Computed values

Formula	Symmetry	Case	Method	Remark	Result	experiment
MnSe	I-4m2	-	DD-r2SCANH	-	largest spin moment on one atom 4.518 μB	-
barium osmium bismuth oxide Ba2OsBiO6	R-3, No. 148	uniaxial strain ε = +0.75% along [1-100]	r2SCAN+D3(BJ)	not the ground state	largest spin moment on one atom 1.624 μB; energy relative to the unstrained cell 0.087 meV/atom; uniaxial stress, positive in tension 0.683 GPa	-
manganese gallium selenide MnGa2Se4	I-4, No. 82	(001)-plane biaxial strain: -3.6%, cell clamped out of plane	DFT-LDA	-	largest spin moment on one atom 3.886 μB; energy relative to the unstrained cell 19.08 meV/atom; mean in-plane stress, positive in tension -3.926 GPa	unstrained MnGa2Se4 (I-4): ordered moment 4.8 μB (for Mn, neutron powder diffraction at 4.2 and 3 K)
lanthanum osmium hydride LaOsH6	R-3m, No. 166	with the lattice vectors of ThOsH6	HISS	doubtful: the result may have an error that comes from the set-up or the analysis	largest spin moment on one atom 0.447 μB	-
Pb2VO4	I4/mmm	on the lattice of Ba2VO4	rMS-RPBEl	-	largest spin moment on one atom 1.009 μB	-
Ni2As2O7	C2/m	at 15 GPa	PBEsol0	-	largest spin moment on one atom 1.739 μB	-
CrAlSe3	Cmc21	-	HSE06 hybrid DFT	-	largest spin moment on one atom 3.150 μB	-
cadmium rhodium fluoride CdRhF6	R-3, No. 148	-	r2SCAN meta-GGA	-	largest spin moment on one atom 0.645 μB	-
NiSiO3	R-3, No. 148	uniaxial strain ε = -2.25% along [0001]	DFT (PBEsol)	-	largest spin moment on one atom 1.570 μB; energy relative to the unstrained cell 4.223 meV/atom; uniaxial stress, positive in tension -6.894 GPa	-
titanium nickel germanide TiNiGe	P-6m2, No. 187	with the lattice vectors of TiIrGe	MS-B86bl	doubtful	largest spin moment on one atom 0.151 μB	-
nickel tungsten oxide NiWO4	P2/c, No. 13	(100) biaxial strain, ε = -3%	HSE06 hybrid DFT	not the ground state	largest spin moment on one atom 1.748 μB; energy relative to the unstrained cell 18.27 meV/atom; mean in-plane stress, positive in tension -9.166 GPa	NiWO4 (P2/c): ordered moment 2.25 μB (for Ni, by neutron diffraction, on a single crystal)
iron gallium telluride FeGa2Te4	P-42m, No. 111	-3.6% strain along [001], no Poisson relaxation	HISS	not the ground state	largest spin moment on one atom 3.647 μB; energy relative to the unstrained cell 6.949 meV/atom; uniaxial stress, positive in tension -2.046 GPa	-
K2V2Br5Cl	Amm2	-	HSE06 hybrid DFT	not the ground state	largest spin moment on one atom 2.637 μB	-
CuMn2As2O8	P-1	-	LDA+U	doubtful	largest spin moment on one atom 4.491 μB	-
AgMnInTe3	P1	+3% biaxial strain in the (100) plane, other dimensions held	HSE06 hybrid DFT	-	largest spin moment on one atom 4.499 μB	-
zirconium vanadium bromide ZrVBr6	P-31m, No. 162	-	r2SCAN+D3(BJ)-ATM	-	largest spin moment on one atom 2.515 μB	-
W2VS5Te	Cm, No. 8	-	HSE06+D3(BJ)	-	largest spin moment on one atom 1.041 μB	-
gadolinium vanadium oxide GdVO4	P4/nbm, No. 125	uniaxial strain ε = -2% along [110]	r2SCAN meta-GGA	-	largest spin moment on one atom 6.939 μB; energy relative to the unstrained cell 2.243 meV/atom; uniaxial stress, positive in tension -2.983 GPa	-
Ca2MnSeO6	I4/m	-	HSE06 hybrid DFT	not the ground state	largest spin moment on one atom 2.897 μB	-
lithium ruthenium fluoride LiRuF6	P312, No. 149	(11-20)-plane biaxial strain: +3%, cell clamped out of plane	DFT (PBEsol)	-	largest spin moment on one atom 1.719 μB; energy relative to the unstrained cell 4.171 meV/atom; mean in-plane stress, positive in tension 1.670 GPa	-
Cs2KMoBrF5	I4mm	-3% biaxial strain in the (001) plane	r2SCAN meta-GGA	-	largest spin moment on one atom 1.957 μB; energy relative to the unstrained cell 5.756 meV/atom; mean in-plane stress, positive in tension -0.953 GPa	-
Sr2MnSO6	Fm-3m, No. 225	-	r2SCAN meta-GGA	not the ground state	largest spin moment on one atom 4.303 μB	-
CdI2-type VI2	-	uniaxial strain ε = -3% along [1-100]	HSE06+D3	-	largest spin moment on one atom 2.697 μB; energy relative to the unstrained cell 4.967 meV/atom; uniaxial stress, positive in tension -1.559 GPa	-
potassium cobalt oxide KCoO2	P4/nmm, No. 129	-	AK13	not the ground state	largest spin moment on one atom 2.926 μB	-
OsHCl6	C2/m	at 2 GPa	rVV10	doubtful: differences from other cells or methods may come from unequal k-meshes, smearings or other settings	largest spin moment on one atom 1.454 μB	-
Mn4HgSTe4	R3m, No. 160	-	HSE12	not the ground state	largest spin moment on one atom 4.726 μB	-
LiLu2RuO6	P21/c	-2.4% uniaxial strain along [010]	DFT-LDA	-	largest spin moment on one atom 1.854 μB	-
calcium manganese fluoride CaMnF6	R-3, No. 148	(0001) biaxial strain, ε = +1.5%	optB88-vdW+U+SOC	-	largest spin moment on one atom 2.849 μB; largest orbital moment on one atom, in size 0.024 μB	-
Co2Ni2GeSi	P4mm	on the lattice of Pd2Ni2GeSi	r2SCAN meta-GGA	-	largest spin moment on one atom 1.293 μB	-
sodium chromium hydride Na3CrH6	R-3, No. 148	-	vdW-DF-cx	-	largest spin moment on one atom 2.605 μB	-
nickel vanadium oxide Ni3V2O8	P-1, No. 2	-	AM05	-	largest spin moment on one atom 1.415 μB	Ni3V2O8 (Cmce): ordered moment 2.4 μB (single crystal, for Ni, 0.1 K, single-crystal neutron diffraction)
cobalt oxide CoO	R3m, No. 160	-	HSE06 hybrid DFT	-	largest spin moment on one atom 2.547 μB	CoO (Fm-3m): ordered moment 3.8 μB (for Co, bulk)